Simulation summary

1. orthorhombic Lu3AlO6 [Cmc2_1], (100) biaxial strain, ε = +3.6%: PET-OMAD-S (machine-learned potential) energy relative to the unstrained cell 18.67 meV/atom, mean in-plane stress, positive in tension 6.477 GPa
2. MgCeRu2P2 [P-3m1]: PET-OMat-S (machine-learned potential) energy of formation -0.8 eV per atom
3. cubic CaHfPb2O6 [F-43m]: DFT-LDA computed band gap 2.7 eV
4. Sc2CuGa2 [Amm2]: MACE-MPA-0 (machine-learned potential) lowest optical phonon at the zone centre (negative if imaginary) 93.09 cm⁻¹
5. tetragonal Rh4Ru5 [I4/mmm]: DFT (r2SCAN) volume 14 Å³ per atom
6. ZrTiCrC [P-6m2]: SevenNet-l3i5 (machine-learned potential) (remark: doubtful: it relaxed to a cell whose proportions differ from the given one's by over 8%) shear modulus (Hill average) 48.02 GPa, Young's modulus (Hill average) 130.6 GPa, elastic constant C11 221.1 GPa, elastic constant C12 108.3 GPa, elastic constant C13 126.3 GPa, elastic constant C33 238.7 GPa
7. Mg4Pd2GaAl [P-6]: hybrid DFT (HSE06) (remark: doubtful: it includes the strain energy of another functional's geometry) energy of formation -0.6 eV per atom
8. Mg2HfZrN4 [P2/m], +2% biaxial strain in the (001) plane: DFT (r2SCAN) hole mass (harmonic mean over directions) 0.489 m_e, energy relative to the unstrained cell 12.73 meV/atom, mean in-plane stress, positive in tension 8.669 GPa
9. monoclinic AgAuCl4 [C2/m], ε_[001] = +1.5%, uniaxial: r2SCAN+D3(BJ) volume 26 Å³ per atom [lab value: unstrained AgAuCl4 (C2/c): volume 24.88 Å³/atom (diffraction)]
10. cubic Ti3Mg [Pm-3m]: BLYP lowest optical phonon at the zone centre (negative if imaginary) 123.1 cm⁻¹
11. cubic MnPt2Sn [Fm-3m]: DFT (PBEsol) net moment 1.0 μB per atom
12. monoclinic Ag2YAsO4 [P2/m]: DFT-LDA density of states within about 0.2 eV of the Fermi level 0.073 states/eV per atom
13. YCoIn5 [P4/mmm], +1.6% uniaxial strain along [001]: DFT (r2SCAN) reflectance at 589 nm 64.89 %, refractive index at 589 nm 3.988, extinction coefficient at 589 nm 4.533, refractive index at 193 nm 0.803, extinction coefficient at 193 nm 2.273
14. monoclinic Zn2Si2P3Bi [C2]: DFT (r2SCAN) energy of formation -0.2 eV per atom
15. cubic TiFe4In [F-43m]: DFT (PBEsol) (remark: doubtful) net moment 1.0 μB per atom
16. tetragonal BaTi2PbO6 [P4/mmm]: DFT (r2SCAN) energy of formation -3.0 eV per atom
17. orthorhombic Pt2NiCu9 [Cmmm], (001) biaxial strain, ε = +3%: hybrid DFT (HSE06) density of states within about 0.4 eV of the Fermi level 0.288 states/eV per atom
18. orthorhombic K2Au2TiTe4 [C222]: DFT (PBEsol) energy of formation -0.6 eV per atom
19. monoclinic Hf2TiPd2Ni2Bi4 [Pm], at 8 gigapascals: DFT (r2SCAN) density 12.31 g/cm³, mean distance to the nearest neighbour 2.646 Å, mean distance from the Bi site to its first shell of neighbours 2.882 Å
20. orthorhombic NaCa2Ga4 [Immm], (100) biaxial strain, ε = -1.5%: DFT (PBEsol) (remark: doubtful) energy relative to the unstrained cell 3.005 meV/atom
21. tetragonal NaSbS2 [P4/mmm]: DFT (PBEsol) volume 21 Å³ per atom [lab value: NaSbS2 (P-1): volume 23.95 Å³/atom (diffraction)]
22. trigonal Mn2Rh3Bi [P-3m1]: DFT (PBEsol) volume 15 Å³ per atom
23. trigonal SbGaN2 [P-3m1]: hybrid DFT (HSE06) computed band gap 0.0 eV
24. NaCa4Ta3O12 [Im-3m]: r2SCAN+rVV10 mean electron mass 0.71 electron masses